DFT results

Formula & Space group & System & Method & Remark & Result & measured \\
\hline
Hf2AgGa & Fm-3m & - & PET-MAD-S 1.6 (machine-learned potential) & - & enthalpy of formation -0.1 eV atom⁻¹ & - \\
MgCdSc$_{8}$Zr$_{2}$ & #139 & (110) in-plane biaxial strain of -0.8% & PET-OMat-S (machine-learned potential) & - & min. optical phonon freq. at Γ (imag. as negative) 67.50 cm-1 & - \\
Na$_{3}$TeF & #221 & at 4 GPa & GGA-PBEsol & - & static dielectric constant ε$_{0}$ 8 & - \\
L12 PtPd$_{3}$ & - & (001) in-plane biaxial strain of -3% & optB86b-vdW & - & calculated band gap 0.0 eV & - \\
TaIrAl & #107 & - & GGA-PBEsol & - & bulk resistivity at room temperature 29 μΩ·cm & - \\
MgZnO$_{2}$ & #115 & at 20 GPa & DD-r2SCANH & - & calculated direct gap E$_{g}$,dir 5.326 eV & MgZnO2 (alloy, P63mc): band gap 4.5 eV (film) \\
AgSc$_{4}$Zr & #123 & - & GGA-PBEsol & without LO-TO splitting & top zone-centre optical mode 189 cm-1 & - \\
Rh2As2SeS & P21 & - & GGA-PBEsol & doubtful & directional harmonic mean hole mass ⟨1/m$_{h}$*⟩⁻¹ 0.369 m_e & - \\
Ga2Al2N3As & P3m1 & - & HSE06 & - & DOS near E$_{F}$ (about ±0.2 eV) 0.062 states/eV per atom & - \\
MgB$_{2}$GeN$_{4}$ & #121 & at 4 GPa & HSE06 & - & calculated direct gap E$_{g}$,dir 4.516 eV & - \\
strontium tin oxide & #148 & - & r2SCAN+rVV10 & - & atomic volume 15 A^3/atom & SrSnO3 (Pnma): volume 13.07 Å³/atom (diffraction) \\
tungsten(IV) oxide & #160 & - & LDA & - & atomic volume 11 A^3/atom & WO2 (P21/c): volume 11.09 Å³/atom (diffraction) \\